Neutral Ar in an interstitial position (Ar$_{\mathrm{i}}$) in ZrRh$_5$Si in P4/mmm (28-atom cell, μ$_i$ = μ$_i$(pure element)) was studied in PBEsol, where its formation energy E$_f$ equals 6.45 eV. A (100)-oriented surface of Cu$_2$MnSiS$_4$ in I-42m (5.3 Å thick film) was studied in WC, where its largest atomic spin magnetic moment equals 3.898 μ_B. Within r2SCAN+SOC, a (100)-oriented surface of BaAuZn$_2$Si in I4mm (8.8 Å thick film) is found to have a N(E) within ~0.2 eV of E$_F$ of 0.433 states/eV per atom. Within rev-vdW-DF2, a (101)-oriented surface of TlSe-type thallium indium ditelluride in I4/mcm (10.8 Å thick film) (remark: doubtful: it includes the strain energy of another functional's geometry) is found to have a surface energy per unit area of 0.49 J/m2. A (001)-oriented surface of BiInS$_3$ in Pnma (6.5 Å thick film) was studied in PBEsol, where its theoretical band gap E$_g$ equals 1.75 eV. As measured, BiInS3 (Pnma) has a band gap of 1.3 eV (film, 500 nm, optical absorption). A (110)-oriented film of Fe$_4$Ir (~9 Å thick ({310} of the parent cubic lattice)) was studied in r2SCAN, where its WF equals 3.91 eV. A neutral Ca vacancy defect (Vac$_{\mathrm{Ca}}$) in Ca$_2$HgBr$_6$ in C2/m (27 atoms/cell) was studied in rVV10, where its net μ$_{spin}$ per cell equals 2 μ_B and its largest atomic spin magnetic moment equals 0.362 μ_B. Within r2SCAN, a (11-20)-oriented surface of Ti$_2$SnN in P6$_3$/mmc (4.7 Å thick film) is found to have a N(E) within ~0.2 eV of E$_F$ of 0.723 states/eV per atom. A (11-20)-oriented surface of ZnIn$_4$P$_4$S in R3m (8.2 Å thick film) was studied in WC, where its electron affinity χ equals 3.84 eV. A (110)-oriented surface of Zr$_4$NiZn$_3$ in P4/mmm (11.5 Å thick film) was studied in PBEsol, where its N(E) within ~0.2 eV of E$_F$ equals 1.060 states/eV per atom. A (110)-oriented surface of Ti$_2$WCu in P4/mmm (4.5 Å thick film) was studied in vdW-DF2, where its WF equals 3.89 eV. Ti$_7$PtC$_5$ in Cm (distant pair) was studied in HSE06 (remark: doubtful: it includes the strain energy of another functional's geometry), where its defect pairing energy (negative when pairing is favourable) equals 1.030 eV. Within HSE12s, a neutral C vacancy defect (Vac$_{\mathrm{C}}$) (next to 4 Mo and 2 W) in WMo$_5$C$_3$ in Cm (36 atoms/cell) is found to have a N(E) within ~0.4 eV of E$_F$ of 0.396 states/eV per atom. Within r2SCAN, a neutral W-on-Mo antisite defect (W$_{\mathrm{Mo}}$) in W$_2$MoN$_3$ in C2 (36 atoms/cell) is found to have a N(E) within ~0.4 eV of E$_F$ of 0.523 states/eV per atom. Hf$_3$TiTa$_4$Cr$_4$ in P2/m was studied in PBEsol, where its longitudinal acoustic velocity (polycrystalline average) equals 4.505 km s⁻¹, its polycrystalline shear wave velocity equals 2.181 km s⁻¹ and its Debye temperature (elastic) equals 288.1 K. Neutral O in an interstitial position (O$_{\mathrm{i}}$) in InGaSTe in P-6m2 (32-atom cell, μ$_i$ = μ$_i$(pure element)) was studied in LDA (remark: doubtful: it includes the strain energy of another functional's geometry), where its formation energy E$_f$ equals -1.28 eV. Within optPBE-vdW, a (001)-oriented surface of FePt$_2$Ni$_6$ in C2/m (14.4 Å thick film) is found to have a net magnetic moment μ of 0.82 μB per atom. Within r2SCAN+rVV10, Ga substituting for Ti in ZrTi2N4 in Cmcm (1 in 12) is found to have a substitution energy E$_{sub}$ of 4.96 eV. Within r2SCAN, a neutral Y vacancy defect (Vac$_{\mathrm{Y}}$) in SrYPt$_2$P$_2$ in P-3m1 (24-atom cell, μ$_i$ = μ$_i$(pure element)) is found to have a formation energy E$_f$ of 5.47 eV. Within PBEsol, a (110)-oriented surface of FrAt (francium astatide) in Pm-3m (13.2 Å thick film) is found to have an electron affinity χ of 2.31 eV. The (101) surface of Zr2Sn in I4/mcm (6.6 Å film) was studied in r2SCAN, where its theoretical band gap E$_g$ equals 0.00 eV. Within PBEsol, V$_4$SnC$_2$Se in P-6m2 is found to have a minimum optical phonon frequency ω$_{min}$ at the Γ point (imaginary modes negative) of 85.59 cm⁻¹. The (100) surface of KTlS in P21/m (11.1 Å film) was studied in PBEsol, where its electron affinity χ equals 1.89 eV. Within PBEsol+DMFT, Co-site Li (Li$_{\mathrm{Co}}$) in PtCoO$_2$ in R-3m (1/7 substitution) is found to have a maximum PM-phase persistent d-shell moment of 0.043 μ_B and a largest instantaneous d-shell moment m$_{inst}$ of 1.066 μ_B.